Calculated properties

monoclinic BiSbBr$_{6}$ (C2, monoclinic) / PBE+D3(BJ) / cell volume per atom 35 Å^3/atom
hexagonal MoN (P6$_{3}$/mmc, hexagonal), neutral molybdenum monovacancy (site 1 of 2), supercell size: 32 atoms, chemical potential limit: Mo-rich / DFT-PBEsol / E$_{form}$ 1.5 eV
NiFe, (110) film, about 9 Å thick ({100} on the underlying cubic axes), with Ru for the outermost Fe / DFT-PBEsol / spin polarization P close to the Fermi level -0.34 % / maximum site-projected spin moment 2.605 μ_B
cubic CsKSiF$_{6}$ (F$\bar{4}$3m, cubic) / DFT (LDA) / maximum phonon frequency at Γ (simulation cell) 735.9 cm-1 / arithmetic mean of the Voigt and Reuss shear moduli 7.75 GPa / E$_{VRH}$ 21.21 GPa / mixing enthalpy with respect to Fm$\bar{3}$m Cs$_{2}$SiF$_{6}$ and Fm$\bar{3}$m K$_{2}$SiF$_{6}$ 27.25 meV per atom / Poisson's ratio ν$_{H}$ in the Hill approximation 0.369 / longitudinal acoustic velocity (polycrystalline average) 3.223 km/s
trigonal In$_{2}$AlP$_{3}$ (P3m1, trigonal), germanium-for-phosphorus substitution (next to 1 Al and 3 In), 1 out of 12 / DFT-PBE (remark: doubtful: the moment doesn't fit the electron count, so bands are partly filled on this k-mesh) / total spin moment per cell 0.556 μ_B / maximum site-projected spin moment 0.081 μ_B
tetragonal Zr$_{2}$GeSiO$_{8}$ (P$\bar{4}$m2, tetragonal), neutral zirconium monovacancy, supercell of 24 atoms / DFT-PBEsol / average displacement of first-nearest-neighbor atoms away from the defect site -0.031 Å / max. displacement of host atoms 0.409 Å
(110) chalcopyrite BeSnP$_{2}$ surface, 9.5 Å thin film / DFT-PBE / VBM depth below vacuum 5.1 eV
GeSi3O8 (Immm), (001) surface, 9.2 Å film / HSE06@PBE / calculated direct gap E$_{g}$,dir 4.033 eV
monoclinic Na$_{2}$MgSiO$_{4}$ (Pc, monoclinic) / DFT-PBE / cell volume per atom 13 Å^3/atom; vs experimental value: volume = 12.65 Å³/atom (diffraction)
(110) cubic AlP surface, 3.9 Å thin film / HSEsol / CBM depth below vacuum 3.5 eV
Y2ScNbO7 (Cm) / MACE-MPA-0 (machine-learned potential) / arithmetic mean of the Voigt and Reuss shear moduli 34.73 GPa / E$_{VRH}$ 93.59 GPa / Poisson's ratio ν$_{H}$ in the Hill approximation 0.347 / longitudinal acoustic velocity (polycrystalline average) 6.135 km/s / polycrystalline shear wave velocity 2.967 km/s / elastic Debye temperature θ$_{D}$ 391.0 K
tetragonal AgZr$_{2}$ (I4/mmm, tetragonal) / DFT-PBE / cell volume per atom 21 Å^3/atom; vs experimental value: volume = 21.08 Å³/atom (diffraction)
cubic LiMg$_{2}$Ga (Fm$\bar{3}$m, cubic), indium-for-lithium substitution, 1 out of 8 / DFT-PBE (remark: doubtful: it includes the strain energy of another functional's geometry) / substitution energy 0.8 eV
(11$\bar{2}$0) rhombohedral Ti$_{4}$C$_{3}$N surface (R$\bar{3}$m, rhombohedral), 6.1 Å thin film / DFT-PBE / specific surface energy 3.3 J/m2
211 MAX phase Nb$_{2}$AlC, cadmium-for-aluminum substitution, at a (0001) biaxial strain of -0.75% (ordered structure's axes), site fraction 1/8 / DFT-PBE / density of states within about 0.4 eV of the Fermi energy 0.387 states/eV per atom
monoclinic ordered Zr$_{0.2}$Ti$_{0.8}$N (C2/m, monoclinic) / DFT (r2SCAN) / cell parameter a 10.13 Å / length of lattice vector b 3.054 Å / c 7.487 Å
triclinic Al$_{4}$PAsSb$_{2}$ (P1, triclinic), neutral phosphorus monovacancy, supercell of 32 atoms / DFT-PBEsol / average displacement of first-nearest-neighbor atoms away from the defect site -0.380 Å / max. displacement of host atoms 1.348 Å
InBPSb (P3m1), (11-20) surface, 7.9 Å film / PBE+D3 / CBM depth below vacuum 3.9 eV
(100) monoclinic PtNi$_{5}$ surface (C2/m, monoclinic), 12.2 Å thin film / DFT-PBEsol / density of states within about 0.2 eV of the Fermi energy 1.693 states/eV per atom / spin polarization P close to the Fermi level -77.05 % / maximum site-projected spin moment 0.823 μ_B
trigonal ScGe$_{2}$SbSe$_{5}$ (P3m1, trigonal), atomically thin sheet, 2-layer slab / rev-vdW-DF2 / average distance from each atom to its closest neighbor 2.760 Å / thickness between the outermost atoms 29.22 Å / average layer spacing d$_{avg}$ 16.09 Å
(110) antifluorite Na$_{2}$Se surface (Fm$\bar{3}$m, cubic), 14.5 Å thin film / DFT-PBE / VBM depth below vacuum 4.6 eV
C (Fd-3m), (111) surface, 8.2 Å film, hydrogen-capped / hybrid DFT (HSE06) / calculated bandgap 3.5 eV; vs experimental value: bulk C (diamond, Fd-3m): band gap = 5.3 eV (300 K)
(100) monoclinic YNbO$_{4}$ surface (P2$_{1}$, monoclinic), 15.3 Å thin film / DFT-PBEsol / VBM depth below vacuum 6.8 eV
In2PBi (R3m) / DFT-PBEsol / cell parameter a 4.418 Å / c 22.03 Å / ρ 6.281 g/cm3 / average distance from each atom to its closest neighbor 2.637 Å / min. internuclear distance 2.542 Å